Computed values

Li₂MgI₄ (space group No. 65) was studied in r2SCAN, where its lattice constant a equals 8.553 Å, its lattice constant b equals 12.04 Å and its lattice constant c equals 4.220 Å.
Within PBEsol, a (010)-oriented surface of Cd₅HgO₆ (space group No. 12) (slab thickness = 10.0 Å) is found to have a density of states within about 0.2 eV of the Fermi level of 0.230 states/eV per atom.
Measurements on bulk ZnTe (F-43m) find a band gap of 2.39 eV (2 K). Within LDA (VWN), a sheet of ZnTe (space group R-3m) (1 layer) is found to have a computed band gap of 0.7 eV.
A (112̄0)-oriented surface of InBi (space group No. 187) (slab thickness = 15.4 Å) was studied in PBEsol, where its computed band gap equals 0.0 eV.
Scandium incorporated on the titanium sublattice (14-fold site) in Ti₅Ni₃ (space group No. 123) (on 1 of 20 sublattice sites) was studied in BEEF-vdW (remark: doubtful: it includes the strain energy of another functional's geometry), where its substitution energy equals 0.3 eV.
Within optB88-vdW, aluminum incorporated on the gallium sublattice in Ba₂Au₆ZnGa (space group No. 166) (on 1 of 4 sublattice sites) (remark: doubtful: it includes the strain energy of another functional's geometry) is found to have a substitution energy of -0.8 eV.
Within HSE06, a neutral calcium-on-silver antisite (site 1 of 3) in CaAg₆Al₆ (space group No. 12) (26 atoms per supercell) is found to have a density of states within about 0.4 eV of the Fermi level of 0.221 states/eV per atom.
Within PBEsol, lead incorporated on the niobium sublattice in ZrNbMn₄ (space group No. 216) (on 1 of 4 sublattice sites) (remark: doubtful) is found to have a net spin moment of the cell of 11.94 μB.
Rh₂Ni (space group No. 59) was studied in HSE03, where its net magnetic moment equals 0.6 μB per atom.
Au₈In₂Ge (space group No. 71) was studied in PBEsol, where its formation energy equals -0.1 eV per atom.
Within r2SCAN, HfNb₂Si₂ (space group No. 127) is found to have a computed band gap of 0.0 eV.
Within TM, MgTiCu₄ (space group No. 216) is found to have a density of states within about 0.4 eV of the Fermi level of 0.666 states/eV per atom.